Compound & Space group & Theory & Remark & Result & observed \\
\hline
Sc4GaN5 & I4/m, no. 87 & MACE-MPA-0 (machine-learned potential) & - & elastic constant C44 149.1 GPa; Poisson's ratio (Hill average) 0.225; longitudinal speed of sound in a polycrystal 8.818 km/s; transverse speed of sound in a polycrystal 5.253 km/s; elastic Debye temperature 775.6 K & - \\
MgCdZnS3 & P3m1, no. 156 & MACE-MPA-0 (machine-learned potential) & - & elastic constant C44 27.96 GPa; Poisson's ratio (Hill average) 0.363; longitudinal speed of sound in a polycrystal 4.729 km/s; transverse speed of sound in a polycrystal 2.191 km/s; elastic Debye temperature 278.2 K & - \\
rutile tin dioxide & - & MACE-MPA-0 (machine-learned potential) & - & elastic constant C44 86.03 GPa; Poisson's ratio (Hill average) 0.290; longitudinal speed of sound in a polycrystal 6.558 km/s; transverse speed of sound in a polycrystal 3.564 km/s; elastic Debye temperature 509.6 K & C44 = 103.1 GPa (cassiterite (rutile structure), 298 K), Poisson's ratio = 0.291 (polycrystal, 293 K), longitudinal speed of sound = 7.062 km/s (rutile, 298 K, Hill average from single-crystal constants, ultrasonic pulse), transverse speed of sound = 3.81 km/s, Debye temperature = 554.8 K (rutile, 298 K, from elastic constants, Hill average of measured single-crystal constants) \\
NbTaCSi & R3m & SevenNet-l3i5 (machine-learned potential) & - & elastic constant C44 113.7 GPa; Poisson's ratio (Hill average) 0.303; longitudinal speed of sound in a polycrystal 5.568 km/s; transverse speed of sound in a polycrystal 2.962 km/s; elastic Debye temperature 408.1 K & - \\
InGa3Te4 & P3m1, no. 156 & rVV10 & - & elastic constant C44 10.21 GPa; Poisson's ratio (Hill average) 0.262 & - \\
BAlAs2 & P3m1 & PET-OMat-S (machine-learned potential) & - & elastic constant C44 58.44 GPa; Poisson's ratio (Hill average) 0.201; Vickers hardness (empirical estimate) 9.201 GPa; longitudinal speed of sound in a polycrystal 6.252 km/s; transverse speed of sound in a polycrystal 3.825 km/s; elastic Debye temperature 473.6 K & - \\
Pt4S4SeTe3 & R3m, no. 160 & PET-MAD-S 1.6 (machine-learned potential) & - & elastic constant C44 17.04 GPa; Poisson's ratio (Hill average) 0.309; longitudinal speed of sound in a polycrystal 3.095 km/s; transverse speed of sound in a polycrystal 1.629 km/s; elastic Debye temperature 187.1 K & - \\
Mg4AlNbO8 & I-4, no. 82 & MACE-MPA-0+D3(BJ) (machine-learned potential) & - & elastic constant C44 46.51 GPa & - \\
Co3IrSi4 & R3, no. 146 & GFN1-xTB (tight binding) & - & elastic constant C44 66.35 GPa; Poisson's ratio (Hill average) 0.339; longitudinal speed of sound in a polycrystal 5.603 km/s; transverse speed of sound in a polycrystal 2.769 km/s; elastic Debye temperature 400.2 K & - \\
MoAs (molybdenum monoarsenide) & I4_1md, no. 109 & MACE-MPA-0 (machine-learned potential) & - & elastic constant C44 86.40 GPa & - \\
W (tungsten) & - & rev-vdW-DF2 & - & elastic constant C44 146.8 GPa; Poisson's ratio (Hill average) 0.288; longitudinal speed of sound in a polycrystal 5.190 km/s; transverse speed of sound in a polycrystal 2.832 km/s; elastic Debye temperature 373.7 K & C44 = 151 GPa (bcc, single crystal, 298 K), Poisson's ratio = 0.283 (298 K), longitudinal speed of sound = 5.41 km/s (bulk (plate) velocity, drawn), transverse speed of sound = 2.873 km/s, Debye temperature = 400 K (compiled low-temperature limit) \\
IrCo2Al & P4/mmm, no. 123 & PET-OMat-S (machine-learned potential) & - & elastic constant C44 170.7 GPa; Poisson's ratio (Hill average) 0.275; longitudinal speed of sound in a polycrystal 5.346 km/s; transverse speed of sound in a polycrystal 2.980 km/s; elastic Debye temperature 428.9 K & - \\
InN (indium nitride) & - & PBEsol & doubtful & elastic constant C44 47.16 GPa; Poisson's ratio (Hill average) 0.328; Vickers hardness (empirical estimate) 7.997 GPa; longitudinal speed of sound in a polycrystal 5.454 km/s; transverse speed of sound in a polycrystal 2.761 km/s; elastic Debye temperature 370.4 K & Knoop hardness = 1140 kgf/mm² (wurtzite), Debye temperature = 660 K (calorimetric, fit over narrow temperature range, heat capacity Debye fit); InN (P63mc): C44 = 55 GPa (film, grazing-incidence inelastic x-ray scattering) \\
TiV & I4_1/amd, no. 141 & MACE-MPA-0 (machine-learned potential) & - & elastic constant C44 15.77 GPa; Poisson's ratio (Hill average) 0.423; longitudinal speed of sound in a polycrystal 4.728 km/s; transverse speed of sound in a polycrystal 1.727 km/s; elastic Debye temperature 237.3 K & TiV (alloy, Im-3m): Debye temperature = 262 K (calorimetric, low-temperature specific heat) \\
ThFe2H2 & P6/mmm & PET-OMat-S (machine-learned potential) & - & elastic constant C44 59.66 GPa; Poisson's ratio (Hill average) 0.288; longitudinal speed of sound in a polycrystal 4.286 km/s; transverse speed of sound in a polycrystal 2.340 km/s; elastic Debye temperature 343.1 K & - \\
L10 AlMn & - & PET-OMat-S (machine-learned potential) & - & elastic constant C44 119.1 GPa; Poisson's ratio (Hill average) 0.232; longitudinal speed of sound in a polycrystal 7.139 km/s; transverse speed of sound in a polycrystal 4.217 km/s; elastic Debye temperature 587.2 K & - \\
LuCu2Tl & Fm-3m, no. 225 & vdW-DF-cx & - & elastic constant C44 69.19 GPa; Poisson's ratio (Hill average) 0.316; longitudinal speed of sound in a polycrystal 3.709 km/s; transverse speed of sound in a polycrystal 1.926 km/s; elastic Debye temperature 248.2 K & - \\
TaRuCN & P3m1, no. 156 & PET-OMat-S (machine-learned potential) & - & elastic constant C44 24.91 GPa; Poisson's ratio (Hill average) 0.407; longitudinal speed of sound in a polycrystal 5.084 km/s; transverse speed of sound in a polycrystal 2.009 km/s; elastic Debye temperature 307.1 K & - \\
Ga3Al2P3Bi2 & R3m, no. 160 & MACE-MPA-0 (machine-learned potential) & - & elastic constant C44 20.47 GPa & - \\
Nb5MoN6 & P-6m2, no. 187 & MACE-MPA-0 (machine-learned potential) & - & elastic constant C44 138.4 GPa; Poisson's ratio (Hill average) 0.312; longitudinal speed of sound in a polycrystal 8.827 km/s; transverse speed of sound in a polycrystal 4.613 km/s; elastic Debye temperature 696.0 K & - \\
In3PAs2 & P3m1, no. 156 & PET-MAD-S 1.6 (machine-learned potential) & - & elastic constant C44 22.32 GPa; Poisson's ratio (Hill average) 0.309; Vickers hardness (empirical estimate) 3.873 GPa; longitudinal speed of sound in a polycrystal 4.190 km/s; transverse speed of sound in a polycrystal 2.202 km/s; elastic Debye temperature 242.9 K & - \\
TiTaAl2 & I4/mmm, no. 139 & PET-OMat-S (machine-learned potential) & - & elastic constant C44 125.0 GPa; Poisson's ratio (Hill average) 0.279 & - \\
In4PAs3 & P3m1, no. 156 & GFN1-xTB (tight binding) & - & elastic constant C44 12.44 GPa; Poisson's ratio (Hill average) 0.374; Vickers hardness (empirical estimate) 2.337 GPa; longitudinal speed of sound in a polycrystal 3.790 km/s; transverse speed of sound in a polycrystal 1.698 km/s; elastic Debye temperature 188.6 K & - \\
RuMo5N6 & P-3m1, no. 164 & PET-OMat-S (machine-learned potential) & - & elastic constant C44 239.2 GPa & - \\
Mg3Hg2ZnS6 & P3m1, no. 156 & PET-OMAD-S (machine-learned potential) & - & elastic constant C44 14.38 GPa & - \\
In2TeSe & R3m, no. 160 & PET-OMAD-S+D3(BJ) (machine-learned potential) & - & elastic constant C44 12.34 GPa; Poisson's ratio (Hill average) 0.294 & - \\
CuAu-ordered InGaSb2 & P-4m2, no. 115 & MACE-MPA-0 (machine-learned potential) & - & elastic constant C44 29.32 GPa; Poisson's ratio (Hill average) 0.298; Vickers hardness (empirical estimate) 3.176 GPa; longitudinal speed of sound in a polycrystal 3.678 km/s; transverse speed of sound in a polycrystal 1.972 km/s; elastic Debye temperature 204.7 K & - \\
AgSbI4 & P3m1, no. 156 & PBE+D3(BJ) & - & elastic constant C44 0.82 GPa; Poisson's ratio (Hill average) 0.456 & - \\
LuScCl6 & R3, no. 146 & PET-OMat-S+D3(BJ) (machine-learned potential) & - & elastic constant C44 4.78 GPa & - \\
Cu2Cd2N & P4/mmm, no. 123 & PET-OMat-S (machine-learned potential) & - & elastic constant C44 3.39 GPa; highest zone-centre vibration of the computed cell 553.6 cm⁻¹; Poisson's ratio (Hill average) 0.388 & - \\
PbMgSSe & P3m1 & PET-MAD-S 1.6 (machine-learned potential) & - & elastic constant C44 33.90 GPa; Poisson's ratio (Hill average) 0.259; longitudinal speed of sound in a polycrystal 4.014 km/s; transverse speed of sound in a polycrystal 2.289 km/s; elastic Debye temperature 263.8 K & - \\
ScAlO3 (scandium aluminate) & R32, no. 155 & rigid-ion Morse (force field) & - & elastic constant C44 103.5 GPa; Poisson's ratio (Hill average) 0.306; longitudinal speed of sound in a polycrystal 9.794 km/s; transverse speed of sound in a polycrystal 5.180 km/s; elastic Debye temperature 797.5 K & ScAlO3 (Pnma): longitudinal speed of sound = 9.25 km/s (polycrystal, bulk density 4.15 g/cm3); ScAlO3 (perovskite, Pnma): transverse speed of sound = 5.72 km/s (isotropic aggregate) \\